First-principles data

| formula | space group | case | method | result | measured |
|---|---|---|---|---|---|
| Al2GeSe | I-42d | temperature: 300, grain: 20 | r²SCAN+rVV10 | κ_L along the highest-κ direction at room temperature (r2SCAN, BTE) 25.00 W m-1 K-1; Tr(κ_L)/3 of the isotopically pure material at room temperature (BTE, r2SCAN functional) 26.04 W m-1 K-1; 4ph scattering rate Γ_4ph normalised by the total rate for heat-carrying modes at room temperature (BTE with r2SCAN force constants) 9.5 %; phonon mean-free-path at a normalised accumulated thermal conductivity of 0.5 at room temperature (Peierls–Boltzmann equation, r²SCAN) 255.2 nm; BTE-calculated LTC along the a axis at room temperature using r2SCAN 25.00 W m-1 K-1; b-axis lattice thermal conductivity at room temperature from the Boltzmann transport equation with r2SCAN 25.00 W m-1 K-1 | - |
| tetragonal TiSnO₄ | I4̄m2 | temperature: 300 | HSE06 hybrid DFT | κ_L along the highest-κ_L direction (BTE, HSE06, 300 K) 10.34 W m-1 K-1; orientation-averaged phonon thermal conductivity at room temperature excluding phonon-isotope scattering (BTE with the HSE06 hybrid functional) 8.72 W m-1 K-1; τ_4ph⁻¹/τ_tot⁻¹ for heat-carrying phonons at room temperature (HSE06, Boltzmann equation) 10.1 %; cutoff MFP giving half of the total lattice thermal conductivity at room temperature by the BTE with the HSE06 hybrid functional 17.9 nm; κ_ph(300 K) along a from HSE06 Boltzmann transport calculations 10.34 W m-1 K-1; b-axis lattice thermal conductivity at room temperature (HSE06, phonon BTE) 10.34 W m-1 K-1 | - |
| TiRuSi | Pnma | - | r2SCAN meta-GGA | TDDFT absorption depth at 30.4 nm 12.5 nm; TDDFT absorption depth at 58.4 nm 10.9 nm; R(30.4 nm) from TDDFT 0.93 %; R(58.4 nm) from TDDFT 19.1 % | - |
| Re2PS4I2 | P-1 | - | vdW-DF-cx | total magnetic moment per atom 0.0 μB/atom | - |
| hexagonal LaPa₇O₁₉ | P6̄c2 | - | r2SCAN meta-GGA | density 8.00 g/cm3; decomposition energy ΔE_d (compound minus competing phases) 30 meV/atom; cohesive energy of the solid 7.65 eV atom⁻¹ | - |
| orthorhombic Sr₂SnO₄ (strontium orthostannate) | Pbam | - | HSE06 hybrid DFT | calculated band gap 4.1 eV | Sr2SnO4 (Cmce): optical gap 4.6 eV (roughly, at an unstated temperature, by optical absorption) |
| gamma-aluminum oxyhydroxide | Cmc2₁ | - | r2SCAN meta-GGA | average volume per atom 8 Å^3/atom | volume 8.16 Å³/atom (diffraction) |
| cubic Na₂PdH₆ | Fm3̄m | - | HSEsol | calculated minimum direct band gap 4.63 eV; density 2.77 g/cm3; decomposition energy ΔE_d (compound minus competing phases) -6 meV/atom | - |
| RhSbTe | P213 | - | r2SCAN meta-GGA | average volume per atom 22 Å^3/atom | - |
| Cs3VTe3Se | Pnma | - | r²SCAN+rVV10 | total magnetic moment per atom 0.0 μB/atom | - |
| Ag2CdTiS4 | Pmn21 | - | r²SCAN+rVV10 | average volume per atom 23 Å^3/atom | - |
| monoclinic Ag₂SeO₃ (silver selenite) | P2₁/c | - | r²SCAN+rVV10 | formation energy per atom -0.6 eV atom⁻¹ | formation enthalpy -365 kJ/mol |
| orthorhombic GaRuO₄ | Cmmm | - | HSE06 hybrid DFT | calculated minimum direct band gap 1.28 eV | - |
| orthorhombic Sc₃Al₈Ge | Pmmm | spin-unpolarized | r2SCAN meta-GGA | compression modulus 91 GPa | - |
| rhombohedral SnGeO₃ | R3̄ | (0001) surface plane | r²SCAN+rVV10 | specific surface energy 0.1 J/m^2 | - |
| orthorhombic Ca₂OCl₂ | Ibam | (0 1 0) surface plane | r2SCAN meta-GGA | ionization energy 5.7 eV | - |